Computed values

| Crystal | Space group | System | Method | Remark | Result | experiment |
|---|---|---|---|---|---|---|
| tungsten disulphide | - | 2D slab, uniaxial Δa/a0 = +1.5%, with a the shortest lattice vector | PBEsol | - | calculated band gap 0.00 eV | - |
| MoCoSi (molybdenum cobalt silicide) | P-62m, hexagonal | - | PBE | - | DOS near EF (about ±0.2 eV) 1.114 states/eV per atom | - |
| cubic indium(III) phosphide | F-43m, cubic | +3% biaxial strain parallel to (001) | PBE+D3(BJ) | - | total energy per atom referenced to zero strain 11.43 meV per atom; average of the two in-plane principal stresses (tension taken as positive) 2.303 GPa | - |
| orthorhombic chromium arsenide | - | -0.8% biaxial strain parallel to (100) | PBE | - | a-axis lattice constant 5.694 Å; lattice constant b 3.548 Å; unit cell dimension c 6.223 Å; mass per unit volume 6.704 g/cm³; mean nearest-neighbour (NN) spacing 2.466 Å; shortest bond length from As to its first coordination sphere 2.466 Å | CrAs (Pnma): a = 5.652, b = 3.469, c = 6.208 Å (powder X-ray diffraction, on the paper's own axes); unstrained CrAs (B31 (MnP type), Pnma): density 6.81 g/cm³ |
| WMo2N3 (tungsten molybdenum nitride) | C2/m, monoclinic | sheared by +3.6% between the [100] and [010] axes | r²SCAN | - | DOS near EF (about ±0.4 eV) 0.448 states/eV per atom; total energy per atom referenced to zero strain 10.55 meV per atom; shear stress component 9.385 GPa | - |
| Zn3S2Se | P31m, trigonal | - | PBEsol | - | mass per unit volume 4.633 g/cm³; mean nearest-neighbour (NN) spacing 2.337 Å; a-axis lattice constant 6.665 Å; unit cell dimension c 6.320 Å; Zn-site bond length averaged over the 4 nearest neighbours 2.362 Å | - |
| B2 NiMn | Pm-3m | -1% biaxial strain in the (001) plane | LDA | doubtful | total energy per atom referenced to zero strain 0.918 meV per atom | - |
| LiLaTa2O7 (lithium lanthanum tantalum oxide) | I-4m2, tetragonal | - | PBEsol | - | hole effective mass mh* harmonically averaged over directions 1.477 m0 | - |
| ilmenite-type magnesium metasilicate | - | -3% biaxial strain parallel to (0001) | mBJ | doubtful | hole effective mass mh* harmonically averaged over directions 3.528 m0 | - |
| LaLuY2O6 (lanthanum lutetium yttrium oxide) | I-42m, tetragonal | - | SevenNet-l3i5 (machine-learned potential) | - | wavenumber of the lowest-lying optical phonon at the Brillouin zone centre (negative if imaginary) -271.6 cm^-1 | - |
| 4H-germanium | P6_3/mmc, hexagonal | P63/mmc starting geometry | PBEsol | - | a-axis lattice constant 4.017 Å; unit cell dimension c 13.16 Å; mass per unit volume 5.248 g/cm³; mean nearest-neighbour (NN) spacing 2.458 Å; minimum nearest-neighbour distance for Ge 2.455 Å | a = 3.99, c = 13.107 Å (4-layer polytype, powder X-ray diffraction refinement); Ge (Fd-3m): density 5.323 g/cm³ (at STP) |
| Fe3Ni6GeSi2 | P-3m1, trigonal | - | PBEsol | doubtful | DOS near EF (about ±0.4 eV) 0.959 states/eV per atom | - |